DFT results

rev-vdW-DF2 gives CdPbSSe [R3m, No. 160] a volume of 24.7 Å³/atom.
MACE-MPA-0 (machine-learned potential) predicts that Sc2CuInO4 [P-6m2, No. 187] (keeping the InCuGa2O4 lattice) has a bulk modulus of 206 GPa.
GGA-PBEsol gives AlTi [P-6m2, No. 187] an energy of formation of -0.26 eV/atom. Experimentally, AlTi (P4/mmm) has a formation enthalpy of -17.4 kcal/mol, or -0.377 eV/atom (298 K).
r²SCAN gives CsCl-type HgLa (-1.5% biaxial strain parallel to (001)) a density of states within about 0.2 eV of the Fermi level of 1.392 states/eV per atom, a mean Fermi velocity of 3.162 10⁵ m/s, an energy relative to the unstrained cell of 1.359 meV/atom and a mean in-plane stress, positive in tension of -0.656 GPa.
rSCAN gives WO3 [Pm-3m, No. 221] (remark: doubtful: it includes the strain energy of another functional's geometry) an energy relative to the P21/c structure of 42.65 meV/atom.
r²SCAN gives Ge3C2S2 [P3, No. 143] ((0001) biaxial strain, ε∥ = +3%, ε⊥ = 0) a mean distance to the nearest neighbour of 1.978 Å, a shortest distance from S to its first shell of neighbours of 2.210 Å and a longest distance from S to its first shell of neighbours of 2.355 Å.
GGA-PBEsol gives a two-dimensional (2D) nanosheet of ordered W0.5Mo0.5Se2 an ionization energy of 5.26 eV.
WC predicts that Hf4CN2 [I4/mmm] has a theoretical band gap of 0.00 eV.
r²SCAN predicts that SnCdPbH2 [P3m1, No. 156] (remark: without LO-TO splitting) has a top optical phonon of 1553 cm-1.
PET-OMat-S (machine-learned potential) predicts that TiNbTaN3 [P-62m, No. 189] has a volume of 11.2 Å³/atom.
DFT-LDA predicts that NbTiHfN3 [P-3m1, No. 164] has a density of states within about 0.4 eV of the Fermi level of 0.398 states/eV per atom.
LAK gives GaInZnTe4 [C2, No. 5] (+3% biaxial strain parallel to (001)) a mean electron mass of 0.15 m_e.
SevenNet-l3i5 (machine-learned potential) gives Pt3PdGeSi3 [Pm] (-1% uniaxial strain along [100]) a volume of 15.7 Å³/atom.
DFT-LDA gives ordered WSe1.25Te0.75 [P3m1, No. 156] (-3.6% biaxial strain parallel to (0001)) a hole mass (harmonic mean over directions) of 0.964 m_e.
PBE+U predicts that Mn2V2Ta2O9 [P-3c1] has a largest spin moment on one atom of 4.590 μB.
PET-OMAD-S+D3(BJ) (machine-learned potential) gives MoSeTe [P-3m1, No. 164] (-3.6% biaxial strain parallel to (0001)) (remark: without LO-TO splitting) a top optical phonon of 337 cm-1.
GGA-PBE predicts that cubic SnO2 [Pa-3, No. 205] ((111) biaxial strain, ε∥ = +2%, ε⊥ = 0) has a mean distance to the nearest neighbour of 2.130 Å, a shortest distance from O to its first shell of neighbours of 2.123 Å and a longest distance from O to its first shell of neighbours of 2.155 Å.
MACE-MPA-0 (machine-learned potential) predicts that Au2Mn [I4/mmm, No. 139] (+3% biaxial strain parallel to (001)) has a volume of 17.9 Å³/atom.
GGA-PBEsol predicts that Co4WNb [F-43m, No. 216] has an energy of formation of -0.10 eV/atom.
PBE+D3(BJ) predicts that GaBNP [R3m, No. 160] (keeping the AlBNP lattice) (remark: doubtful) has a static permittivity of 10.1.
GGA-PBE predicts that SnHfSrBaO6 [Pmmm, No. 47] has a static permittivity of 67.3.
rVV10 predicts that FeBr3 [R-3, No. 148] ((0001) biaxial strain, ε∥ = +2.4%, ε⊥ = 0) has a net moment of 0.00 μB/atom.
MACE-MPA-0 (machine-learned potential) predicts that TiSc2SrO6 [P4/mmm, No. 123] (remark: without LO-TO splitting) has a top optical phonon of 789 cm-1.
GW (G0W0 from PBE) gives zinc-blende ZnS [F-43m, No. 216] (under uniaxial strain of +2.4% in the [111] direction) a theoretical band gap of 3.20 eV. When unstrained ZnS (F-43m) is measured, the band gap is 3.7 eV (295 K, optical transmission).
HSE predicts that ordered Mg0.75Cd0.25O [Pm-3m, No. 221] (+2% biaxial strain parallel to (110)) has a theoretical band gap of 2.51 eV.
GGA-PBEsol gives cubic perovskite PbKBr3 an energy of formation of -1.29 eV/atom.
PET-OMat-S (machine-learned potential) predicts that Cd7ZnSe8 [P3m1] has an energy of formation of -0.62 eV/atom.
GGA-PBEsol gives MgCdZnO3 [P3m1] a bulk modulus of 119 GPa.
PBE0@PBE predicts that a two-dimensional (2D) nanosheet of GeSb2S4 (remark: doubtful) has an ionization energy of 6.64 eV.
MACE-MPA-0 (machine-learned potential) predicts that Pb4AuCo [I422, No. 97] has an energy of formation of 0.15 eV/atom.
GGA-PBEsol gives AlGaIn4Sb6 [Cm, No. 8] (+3% strain along [100], no Poisson relaxation) an energy relative to the unstrained cell of 6.104 meV/atom and a uniaxial stress, positive in tension of 1.992 GPa.
GGA-PBEsol predicts that Al3IrRu4Ti2 [P4mm, No. 99] has a theoretical band gap of 0.00 eV.